DFT results

MACE-MPA-0 (machine-learned potential) gives Hg2Cd2SeTe3 in P3m1, #156 a c44 of 10.55 GPa, a Poisson's ratio (Voigt–Reuss–Hill average) of 0.339, a speed of sound (longitudinal, polycrystalline) of 2.824 km s⁻¹, an isotropic aggregate V_S of 1.395 km s⁻¹ and a Debye temperature from elastic constants of 142.0 K.

SCAN0 predicts that CuLaBaS2Se in Cmcm, #63 has a computed electronic band gap of 3.1 eV.

BLYP predicts that CoIr9Ru2 in P4/mmm, #123 has a magnetization M of 0.1 Bohr magnetons per atom.

rev-vdW-DF2 predicts that CdO in Pnma, #62 (on the lattice of HgO) (remark: doubtful) has an average distance from each atom to its closest neighbor of 2.149 Å and an average distance from the Cd site to its 2 nearest neighbors of 2.158 Å.

r2SCAN predicts that MoWP2Sb2 in Cm, #8 (+2.4% biaxial strain in the (001) plane, other dimensions held) has an average distance from each atom to its closest neighbor of 2.537 Å, a d_min(W–first shell) of 2.525 Å and a distance from tungsten to the furthest atom in its first coordination sphere of 2.884 Å.

AK13 gives ZrTiSnS6 in P3m1 a computed electronic band gap of 1.0 eV.

PBEsol gives LiRbGeF6 in P312, #149 a c33 of 47.60 GPa, a c44 of 15.24 GPa, a Poisson's ratio (Voigt–Reuss–Hill average) of 0.295, a speed of sound (longitudinal, polycrystalline) of 3.817 km s⁻¹, an isotropic aggregate V_S of 2.056 km s⁻¹ and a Debye temperature from elastic constants of 274.4 K.

rMS-RPBEl predicts that Ni2Pt3Fe2 in Cm, #8 has a magnetization M of 1.2 Bohr magnetons per atom.

PBEsol gives Ni3AuSn2 in P6/mmm (P6/mmm order with 33% unlike pairs) a cell volume per atom of 16 A^3/atom.

r2SCAN gives SnHgAu2S2Te2 in Fmm2, #42 a cell volume per atom of 29 A^3/atom.

r2SCAN gives MnLaGe in P4/nmm, #129 (-2% uniaxial strain along [001]) (remark: doubtful: it relaxed to a cell whose proportions differ from the given one's by over 8%) a cell volume per atom of 23 A^3/atom.

PET-OMat-S (machine-learned potential) gives M-NbYO4 a cell volume per atom of 13 A^3/atom. In the lab, NbYO4 (C2/c) shows a volume of 12.22 Å³/atom (diffraction).

HSE06 predicts that Pb2RbCsBr6 in P4/mmm, #123 (+1.2% shear strain between [110] and [001]) has a computed electronic band gap of 2.3 eV.

r2SCAN gives In2IrBa in Cmcm, #63 (+1% biaxial strain in the (001) plane) an electronic density of states near the Fermi level (within about 0.2 eV) of 0.483 states/eV per atom.

PBEsol predicts that Ga4SbBi3 in R3m, #160 has a heat of formation of 0.0 eV atom⁻¹.

vdW-DF2 gives ZnHg2CdTe4 in R3m, #160 an isotropic shear modulus μ (Hill approximation) of 10.56 GPa, an E_Hill of 28.18 GPa, a c11 of 44.19 GPa, a c12 of 21.15 GPa, a c13 of 18.44 GPa and a c33 of 50.83 GPa.

r2SCAN predicts that TiTa2Ge3C6 in P3m1, #156 has a cell volume per atom of 13 A^3/atom.

HSE06 predicts that CuAg4Cl5 in R3m, #160 (+1.6% biaxial strain in the (0001) plane) has a lattice parameter a of 4.189 Å, a unit-cell parameter c of 51.74 Å, a mass per unit volume of 4.260 g cm⁻³, an average distance from each atom to its closest neighbor of 2.536 Å, a d_min(Cl–first shell) of 2.353 Å and a distance from chlorine to the furthest atom in its first coordination sphere of 2.614 Å.

PBEsol predicts that Fe2CuIO6 in R3, #146 (remark: not the ground state) has a largest local magnetic moment (spin contribution) of 3.774 μB.

MACE-MPA-0 (machine-learned potential) gives BiTl2FeO6 in R3 (remark: not the ground state) a cell volume per atom of 14 A^3/atom.

r2SCAN predicts that AlMg2Si2 in Immm, #71 has a Debye temperature from elastic constants of 452.3 K.

MACE-MPA-0 (machine-learned potential) predicts that Al2Ti in I41/amd, #141 (-2.4% biaxial strain in the (100) plane, other dimensions held) has a strain energy per atom of 17.25 meV atom⁻¹ and a mean in-plane stress σ_∥ (positive = tensile) of -7.824 GPa.

PET-OMAD-S (machine-learned potential) predicts that ScPTe in P4/nmm, #129 has a cell volume per atom of 21 A^3/atom.

r2SCAN predicts that SrCr2O5 in P21/m has a cell volume per atom of 13 A^3/atom.

r2SCAN gives Pd5Co in Cmmm, #65 (at 5 GPa) a lattice parameter a of 3.819 Å, a b lattice parameter of 11.53 Å, a unit-cell parameter c of 3.846 Å, a mass per unit volume of 11.59 g cm⁻³, an average distance from each atom to its closest neighbor of 2.677 Å and a d_min(Co–first shell) of 2.671 Å.

r2SCAN gives Sn4LiNaCl10 in I422, #97 a cell volume per atom of 26 A^3/atom.

rev-vdW-DF2 predicts that Ac4SiGeI4 in P2/m, #10 (+1.2% biaxial strain in the (001) plane) (remark: doubtful) has a conduction-band effective mass of 0.35 m_e.

PBEsol predicts that Lu2MgS3 in P-3m1, #164 has an electronic density of states near the Fermi level (within about 0.2 eV) of 0.252 states/eV per atom, an isotropic shear modulus μ (Hill approximation) of 49.46 GPa, an E_Hill of 126.4 GPa, a c11 of 152.7 GPa, a c12 of 55.29 GPa and a c13 of 73.52 GPa.

PBEsol gives hexagonal Tb2O3 (+1% biaxial strain in the (0001) plane) a lattice parameter a of 3.705 Å, a unit-cell parameter c of 5.696 Å, a mass per unit volume of 8.971 g cm⁻³, an average distance from each atom to its closest neighbor of 2.289 Å, a d_min(Tb–first shell) of 2.222 Å and a distance from terbium to the furthest atom in its first coordination sphere of 2.557 Å. Measurements on unstrained Tb2O3 (cubic, Ia-3) find a density of 7.74 g/cm³ (theoretical density).

PBEsol+DMFT gives Ta2Ir5Co in Amm2 a maximum dynamically screened moment of a d shell in the paramagnetic state of 0.222 μB, a largest instantaneous d-shell magnetic moment of 1.489 μB and a quasiparticle mass enhancement 1/Z of 1.159.

r2SCAN predicts that FeCoMn in Pnma (+1% uniaxial strain along [010]) has a cell volume per atom of 10 A^3/atom.

HSE06 gives TaLa3S7 in Cmcm, #63 (+3% biaxial strain in the (001) plane) a lattice parameter a of 13.84 Å, a b lattice parameter of 8.889 Å, a unit-cell parameter c of 9.019 Å, a mass per unit volume of 4.923 g cm⁻³, an average distance from each atom to its closest neighbor of 2.619 Å and a d_min(S–first shell) of 2.410 Å.